Cs3AgBr2 (I4/mmm)
functional: MACE-MPA-0 (machine-learned potential)
volume: 52.8 A^3/atom

CuSe (Pmmn)
functional: r2SCAN+D3(BJ)
volume: 18.0 A^3/atom
lab value: CuSe (P63/mmc): volume = 19.31 Å³/atom (diffraction)

SnGeBi2Te5 (R3m)
functional: HSE06
calculated bandgap energy: 0.40 eV

scheelite-type PWO, initially C2/c
functional: r²SCAN
lowest q = 0 optical phonon frequency ν_opt (minus sign if imaginary): 59.10 cm-1
relative permittivity εr (electronic contribution, averaged over directions): 4.566
mean long-wavelength refractive index: 2.137
birefringence (ne − no): -0.062
lab value: electronic permittivity = 4.3 (single crystal, in the basal plane, 293 K, infrared reflectivity oscillator fit), refractive index = 2.16 (tetragonal), size of the birefringence = 0.08 (stolzite, at 589 nm)